{"compound": "zinc-blende Si0.5Ge0.5", "system": "+1% biaxial strain parallel to (110)", "method": "SOGGA11-X", "computed smallest direct gap [eV]": 3.911}
{"compound": "Mg2NaAlTe4", "space_group": "I-42m", "method": "DD-PBE0", "computed smallest direct gap [eV]": 3.366}
{"compound": "potassium bismuth sulfide", "space_group": "R3m", "measured": "KBiS2 (alloy, Fm-3m): band gap = 1.23 eV (diffuse reflectance)", "method": "hybrid DFT (HSE06)", "computed smallest direct gap [eV]": 2.448}
{"compound": "ordered LiNaS0.5Te0.5", "space_group": "P4mm", "method": "PBEsol+D3(BJ)", "computed smallest direct gap [eV]": 1.537}
{"compound": "HfTiO4", "space_group": "Pmc21", "method": "DFT (r2SCAN)", "computed smallest direct gap [eV]": 3.516}
{"compound": "rubidium magnesium chloride", "space_group": "Pm-3m", "system": "-0.5% biaxial strain parallel to (110)", "method": "AK13", "computed smallest direct gap [eV]": 7.076}
{"compound": "Fr6H2BrCl3", "space_group": "Cm", "system": "+3% biaxial strain parallel to (100)", "method": "HISS", "computed smallest direct gap [eV]": 4.002, "energy relative to the unstrained cell [meV/atom]": 3.495, "mean in-plane stress, positive in tension [GPa]": 0.430}
{"compound": "BaZnS2", "space_group": "R-3m", "method": "DFT-PBEsol", "computed smallest direct gap [eV]": 3.218}
{"compound": "ZnHgS2", "space_group": "Pmn21", "method": "DFT (r2SCAN)", "computed smallest direct gap [eV]": 0.924}
{"compound": "rock-salt PbSe", "space_group": "Fm-3m", "system": "at 2 GPa", "measured": "PbSe (rocksalt, Fm-3m) at ambient pressure: smallest direct gap = 0.29 eV (300 K)", "method": "hybrid DFT (HSE06)", "computed smallest direct gap [eV]": 0.640}
{"compound": "GeHgSe2", "space_group": "R3m", "system": "same cell size and shape as SnHgSe2", "method": "TASK", "computed smallest direct gap [eV]": 0.692}
{"compound": "CsInBr2", "space_group": "R-3m", "method": "B1WC", "computed smallest direct gap [eV]": 3.700}
{"compound": "ordered Sn0.25Ge0.5Si0.25O2", "space_group": "Cmmm", "method": "evGW@r2SCAN", "computed smallest direct gap [eV]": 4.939}
{"compound": "YTeH", "space_group": "P63/mmc", "method": "DD-RSH-CAM", "computed smallest direct gap [eV]": 2.324}
{"compound": "rock-salt gallium(III) nitride", "space_group": "Fm-3m", "measured": "GaN (wurtzite, P63mc): band gap = 3.4 eV (optical)", "method": "hybrid DFT (HSE06)", "computed smallest direct gap [eV]": 4.101}
{"compound": "SrNbSbO6", "space_group": "Cm", "method": "hybrid DFT (HSE06)", "computed smallest direct gap [eV]": 4.707}